Simulation summary

RhNi3 [I4/mmm] was studied in DFT-r2SCAN, where its density equals 10.06 g/cm³, its mean distance to the nearest neighbour equals 2.533 Å, its lattice constant a equals 3.583 Å, its lattice constant c equals 7.174 Å and its mean distance from the Rh site to its 12 nearest neighbours equals 2.534 Å. Within r2SCAN+SOC, La5YAu4Hg2 [I4mm] is found to have a volume of 26.9 Å³/atom. Within PET-OMAD-S (machine-learned potential), Au2Ga2P2SbAs [P2] is found to have a bulk modulus of 72 GPa. delafossite LaCuO2 [R-3m] (-2.4% biaxial strain in the (0001) plane) was studied in DFT-r2SCAN, where its volume equals 17.6 Å³/atom. As measured, unstrained LaCuO2 (R-3m) has a volume of 18.10 Å³/atom (diffraction). Within SCAN+rVV10, In2N [R-3m] is found to have a density of states within about 0.2 eV of the Fermi level of 0.236 states/eV per atom. Within DFT-r2SCAN, Mg2AsH [R-3m] (remark: doubtful) is found to have a hole mass (harmonic mean over directions) of 0.404 m_e. Within DFT-PBEsol, MnWPt10 [C2/m] (remark: not the ground state) is found to have a magnetic moment of 0.37 μB/atom. In2AlGaP3As [Cm] ((010) biaxial strain, ε = +1%) was studied in DFT-PBEsol, where its energy relative to the unstrained cell equals 2.082 meV/atom and its mean in-plane stress, positive in tension equals 1.420 GPa. Within rev-vdW-DF2, Rh2CoAl4 [R-3m] is found to have a formation energy of -0.77 eV/atom. Within revM11, half-Heusler HfPdSn [F-43m] ((111) biaxial strain, ε = -2.4%) is found to have a calculated smallest direct gap of 5.788 eV. Within DFT-HSE06, Ti2AuZn [I4/mmm] (in the Ti2PdZn lattice) is found to have a calculated band gap of 0.00 eV. Hf2CN4 [P-3m1] was studied in PET-OMat-S (machine-learned potential), where its volume equals 12.4 Å³/atom. Hf6N2O [P-31m] was studied in MS-B86bl, where its calculated band gap equals 0.00 eV. In5P2Sb3 [I-4m2] was studied in TASK, where its electron effective mass equals 0.04 m_e. Within DFT-r2SCAN, RbLiZnS2 [C2/c] is found to have a lowest optical phonon at the zone centre (negative if imaginary) of 40.53 cm⁻¹, a mean electronic relative permittivity of 4.011 and a long-wavelength refractive index (mean over directions) of 2.003. GaAl4P2As3 [R3m] was studied in DFT-r2SCAN, where its volume equals 21.9 Å³/atom. SrCaCuGa [Amm2] was studied in PET-OMat-S (machine-learned potential), where its volume equals 28.0 Å³/atom. Within PBE0-1/3, Cd3ZnTe4 [Amm2] is found to have a volume of 33.4 Å³/atom. Within BEEF-vdW, TiAu3 [Fmmm] is found to have a volume of 17.8 Å³/atom. Within DFT-r2SCAN, Cd5S4Se [R3m] (at 2 GPa) (remark: without LO-TO splitting) is found to have a highest zone-center phonon of 306 cm-1. Within DFT-r2SCAN, Cu2NiSiS3Te [Cm] is found to have a mean distance from the Ni site to its 4 nearest neighbours of 2.359 Å. BaSr2O3 [P-3m1] was studied in DSH, where its calculated band gap equals 5.62 eV. Within SOGGA, Ba4Ge3O10 [I4/mmm] (on the lattice of Ba4Sn3O10) (remark: doubtful: the gap is so narrow that the bands may be crossed or inverted) is found to have a calculated smallest direct gap of 0.355 eV. Within GFN1-xTB (tight binding), Pb4SSe2Te [R3m] ((11-20) biaxial strain, ε = +1.5%) is found to have a lowest optical phonon at the zone centre (negative if imaginary) of 39.91 cm⁻¹.